{"formula": "SrP", "sg": "No. 71", "case": "gap: own, wavelength: 589, thickness: 500", "xc": "r2SCAN", "Δn(589 nm)": 0.532}
{"formula": "CaAg5P", "sg": "No. 129", "case": "compare: mixture", "xc": "LDA", "volume in the local-density approximation [Å3/atom]": 17.32, "energy of formation ΔEf (DFT-LDA) [eV/atom]": -0.318}
{"formula": "MgZnGa", "sg": "No. 186", "xc": "r2SCAN", "crystal density [g/cm^3]": 5.03, "E_compound − E_competing phases [meV per atom]": 39, "cohesive energy [eV/atom]": 2.13, "density of states at the Fermi energy [per eV per atom]": 0.32}
{"formula": "CaPt2Si", "sg": "No. 180", "xc": "r2SCAN", "spectral width of the hyperbolic region [eV]": 0.00, "chroma in the L*a*b* color space": 5, "lightness L*": 71, "redness (a*)": 1, "CIE 1976 colour parameter b*": -5, "minimum plasma frequency over polarization directions [eV]": 2.61}
{"formula": "Mg2NiH4 (magnesium nickel hydride)", "sg": "No. 70", "xc": "r2SCAN", "formation enthalpy [eV/atom]": -0.2}
{"formula": "SnWO4 (tin tungstate)", "sg": "No. 9", "xc": "r2SCAN", "ε∞ (r2SCAN)": 6.24}
{"formula": "Cs2LiTlF6", "sg": "R-3m", "xc": "r2SCAN", "formation enthalpy [eV/atom]": -2.7}
{"formula": "LaCrO3 (lanthanum chromite)", "sg": "No. 62", "xc": "r²SCAN+U", "mean atomic volume [Å3/atom]": 12, "measured": "volume 11.71 Å³/atom (diffraction)"}
{"formula": "IrNbO2Cl4", "sg": "No. 12", "xc": "r²SCAN+rVV10", "calculated direct gap Eg^dir [eV]": 0.96}
{"formula": "SrPb", "sg": "No. 221", "xc": "LDA", "mean atomic volume [Å3/atom]": 32, "measured": "SrPb (Cmcm): volume 35.66 Å³/atom (diffraction)"}
{"formula": "NaZr2N3", "sg": "Immm", "xc": "PBEsol", "formation enthalpy [eV/atom]": -1.4}
{"formula": "Na2ZnSe2", "sg": "No. 36", "xc": "HSE06", "calculated energy band gap [eV]": 2.6, "measured": "Na2ZnSe2 (Ibam): band gap 2.9 eV (powder, diffuse reflectance)"}
{"formula": "Ag4SiO4 (silver orthosilicate)", "sg": "No. 86", "xc": "r²SCAN, averaged at 300 K", "direction-averaged hole mass [mₑ]": 1.34}
{"formula": "Zn3AlAsTe3", "sg": "No. 160", "xc": "r²SCAN+rVV10", "remark": "without LO-TO splitting", "highest-frequency Γ mode without LO–TO splitting [cm⁻¹]": 355}
{"formula": "TcAgP4", "sg": "C2/m", "xc": "HSE06", "calculated energy band gap [eV]": 0.5}
{"formula": "Li4Pd2As", "sg": "No. 166", "xc": "r2SCAN", "mean atomic volume [Å3/atom]": 14}